Task: estimate the HISS+SOC result for Ti4PAsBiSb (P2/m) (+3% biaxial strain in the (001) plane).
Answer: density of states N(E) averaged over approximately EF ± 0.2 eV 0.370 states/eV per atom, ΔE vs. the undeformed cell 19.22 meV atom⁻¹ and average of the two in-plane principal stresses (tension taken as positive) 5.329 GPa

Task: estimate the CAM-B3LYP result for Al4 As1 N1 P2 (P-4m2, tetragonal).
Answer: computed E_gap 4.6 eV

Task: estimate the MVS result for ordered In0.5Ga0.5Te (P4/mmm, tetragonal) (pressure: 1.5 GPa) (remark: doubtful).
Answer: density of states N(E) averaged over approximately EF ± 0.2 eV 0.389 states/eV per atom and ⟨vF⟩ 7.985 10⁵ m/s

Task: estimate the DFT-HSE06 result for Cd1 Pt1 Y2 (Fm-3m, cubic) (remark: doubtful: it includes the strain energy of another functional's geometry).
Answer: E_form -0.8 eV/atom

Q: What does DFT-PBEsol give for Fe2 P2 Y1 (I4/mmm, tetragonal) (at the lattice parameters of YRu2P2)?
A: The density of states N(E) averaged over approximately EF ± 0.2 eV is 0.703 states/eV per atom.

Q: What does DFT-PBEsol give for Br1 I2 Lu1 (P2_1/m, monoclinic)?
A: The Hill shear modulus is 6.46 GPa, the Hill Young's modulus EH is 15.73 GPa, the Poisson's ratio (Hill) is 0.217, the polycrystalline longitudinal elastic wave velocity vl is 1.765 km s⁻¹ and the transverse acoustic velocity vT in polycrystalline form is 1.061 km s⁻¹.

Q: What does DFT-r2SCAN give for H2 La2 S1 Se1 Te2 (Pm, monoclinic)?
A: The hole effective mass (harmonic mean over directions) is 0.718 m0, the Hill shear modulus is 15.86 GPa, the Hill Young's modulus EH is 40.27 GPa, the frequency of the highest optical mode at Γ in the computed cell is 2364 cm-1, the Poisson's ratio (Hill) is 0.270 and the polycrystalline longitudinal elastic wave velocity vl is 3.195 km s⁻¹.

Q: What does DFT-PBEsol give for Ag4 Rh1 (I4/m, tetragonal) (under uniaxial strain of -1.2% in the [001] direction)?
A: The computed E_gap is 0.0 eV.

Task: estimate the mBEEF result for Cu1 P1 Pd1 (P4/nmm, tetragonal) (remark: doubtful: it includes the strain energy of another functional's geometry).
Answer: E_form -0.1 eV/atom

Task: estimate the DFT-r2SCAN result for Ba1 Mg1 Se2 (R3m, rhombohedral).
Answer: computed smallest valence-to-conduction band gap at the same k-point 2.382 eV

Task: estimate the r2SCAN+D3(BJ)-ATM result for Br2 O2 Sr2 Zn1 (C2/m, monoclinic) (at the lattice parameters of Sr2ZnO2I2).
Answer: lowest zone-centre optic mode frequency (negative when imaginary) 31.02 cm-1, average high-frequency dielectric constant 3.308 and direction-averaged n(0) 1.819

Q: What does DFT-PBEsol give for SrMg2P2O8 (R-3)?
A: The V/N is 11 Å3/atom.

Q: What does MACE-MPA-0 (machine-learned potential) give for Ba3 In2 O6 (I4/mmm, tetragonal) (under uniaxial strain of -1% in the [110] direction)?
A: The V/N is 18 Å3/atom.
In the lab, unstrained Ba3 In2 O6 (I4/mmm) shows a volume of 17.33 Å³/atom (diffraction).

Task: estimate the GFN1-xTB (tight binding) result for ordered Ge0.5Si2.5N4 (F-43m, cubic) (pressure: 6 GPa).
Answer: V/N 9 Å3/atom

Task: estimate the BEEF-vdW result for AuPS2 (Pm).
Answer: bulk modulus K 17 GPa

Task: estimate the DFT-PBEsol result for Bi1 La1 O6 Ra2 (R-3, rhombohedral) (remark: doubtful).
Answer: hole effective mass (harmonic mean over directions) 1.726 m0

Q: What does PET-MAD-S 1.6 (machine-learned potential) give for Ag2 Ca3 Mg1 (P4/mmm, tetragonal)?
A: The C44 is 23.53 GPa, the Poisson's ratio (Hill) is 0.297, the polycrystalline longitudinal elastic wave velocity vl is 3.950 km s⁻¹, the transverse acoustic velocity vT in polycrystalline form is 2.123 km s⁻¹ and the Debye temperature ΘD from the average sound velocity is 235.1 K.

Q: What does DFT-r2SCAN give for ordered Ca0.2Sr0.8Se0.6S0.4 (Cm, monoclinic)?
A: The E_form is -2.4 eV/atom.

Task: estimate the DFT-HSE06 result for Mo1 N3 Ta2 (P-62c, hexagonal).
Answer: E_form -0.9 eV/atom

Q: What does DFT-HSE06 give for MgS2 (Pnnm)?
A: The computed E_gap is 3.1 eV.

Q: What does MACE-MPA-0 (machine-learned potential) give for Ag2 O8 Pb1 Se2 (R-3m, rhombohedral)?
A: The lowest zone-centre optic mode frequency (negative when imaginary) is -94.53 cm-1.

Q: What does DFT-PBEsol give for Cd1 Ir1 Sr2 (Cm, monoclinic) (ε_biax = +0.75% in the (001) plane)?
A: The density of states N(E) averaged over approximately EF ± 0.2 eV is 0.701 states/eV per atom, the ⟨vF⟩ is 3.945 10⁵ m/s, the ΔE vs. the undeformed cell is 1.265 meV atom⁻¹ and the average of the two in-plane principal stresses (tension taken as positive) is 0.785 GPa.

Task: estimate the MACE-MPA-0 (machine-learned potential) result for Ba4 O10 Zr3 (I4/mmm, tetragonal).
Answer: C44 55.57 GPa, Poisson's ratio (Hill) 0.274, polycrystalline longitudinal elastic wave velocity vl 6.066 km s⁻¹, transverse acoustic velocity vT in polycrystalline form 3.387 km s⁻¹ and Debye temperature ΘD from the average sound velocity 442.5 K

Q: What does DFT-r2SCAN give for Sc9Hf2Zr (Immm)?
A: The density of states N(E) averaged over approximately EF ± 0.4 eV is 1.500 states/eV per atom, the frequency of the highest optical mode at Γ in the computed cell is 208.9 cm-1 and the formation energy referenced to the I4/mmm phases of Sc3Zr and Sc3Hf is 0.454 meV atom⁻¹.